DFT results

| Formula | Space group | System | Functional | Result | experiment |
|---|---|---|---|---|---|
| γ-MgH2 | Pbcn | started as Pbcn | PET-OMAD-S (machine-learned potential) | volume 9.8 Å³/atom | MgH2 (P42/mnm): volume 10.27 Å³/atom (diffraction) |
| HInO2 | No. 31 | - | GGA-PBEsol | lattice constant a 3.293 Å; lattice constant b 4.555 Å; lattice constant c 5.295 Å; density 6.182 g/cm³; mean distance to the nearest neighbour 1.433 Å; shortest distance from O to its first shell of neighbours 1.086 Å | a = 3.27, b = 4.56, c = 5.26 Å (diffraction, on the paper's own axes), density 6.25 g/cm³ (X-ray density) |
| α-cesium lead iodide | No. 221 | - | r²SCAN | formation energy -1.31 eV/atom | CsPbI3 (Pnma): formation enthalpy -538.9 kJ/mol (solution calorimetry in DMSO) |
| Na2HfMoO6 | R3 | - | GGA-PBE | volume 12.3 Å³/atom | - |